DFT results

Formula; Space group; System; experimental value; Functional; Volume per atom [A^3/atom]
Mg2AuAlTe4; I-42m; -; -; DFT-r2SCAN; 31.8
Ag2O; P42/mnm; -; Ag2O (Pn-3m): volume = 17.50 Å³/atom (diffraction); DFT-PBEsol; 15.2
Pd2Sn; P6_3/mmc; -; -; DFT-r2SCAN; 16.8
HfTa2Pt2S10; C2/m; at 4.5 GPa; -; r2SCAN+D3(BJ); 18.3
epsilon-Ti2N; P4_2/mnm; -; volume = 12.37 Å³/atom (diffraction); DFT (LDA); 11.8
LiMgAg2Au3; C2; -; -; DFT-HSE06; 18.7
ScZn3AlO6; R3m; -; -; rigid-ion Morse (force field); 11.0
Au; R-3m; -; Au (Fm-3m): volume = 16.88 Å³/atom (293 K, diffraction); PET-OMat-S (machine-learned potential); 18.0